Simulation summary

The (001) facet of Ag-Cu compound AgCu in C2/m (17.2-Å-thick slab) was studied in DFT-PBEsol, where its work function equals 4.46 eV.
Within DFT-PBEsol, Ge6SnSi in Pm is found to have a mean distance from Si to its 4 nearest neighbours of 2.449 Å and a mean distance from Sn to its 4 nearest neighbours of 2.590 Å.
Within DFT-PBEsol, Sn2SiGeO8 in Immm is found to have a volume of 10.4 Å³ per atom.
Measurements on HfO2 (phase not stated) find an electron affinity of 2.5 eV. The (001) facet of m-HfO2 (7.9-Å-thick slab) was studied in DFT-PBE, where its electron affinity equals 2.85 eV.
The (11-20) facet of TaInSe2 (tantalum indium selenide) in P-6m2 (5.1-Å-thick slab) was studied in DFT-PBEsol, where its work function equals 4.23 eV.
In experiments on InSe (layered, R3m), the electron affinity is 4.45 eV (few layers). A two-dimensional (2D) nanosheet of β-InSe in P6_3/mmc (2-layer slab) was studied in optB86b-vdW, where its electron affinity equals 4.76 eV.
Within MACE-MPA-0+D3(BJ) (machine-learned potential), In2AlGaO6 (indium aluminum gallium oxide) in R3 is found to have a transverse speed of sound in a polycrystal of 3.586 km/s and an elastic Debye temperature of 537.0 K.
The (11-20) facet of Sr-Au compound SrAu2 in P6/mmm (12.0-Å-thick slab) was studied in DFT-PBE, where its work function equals 3.53 eV.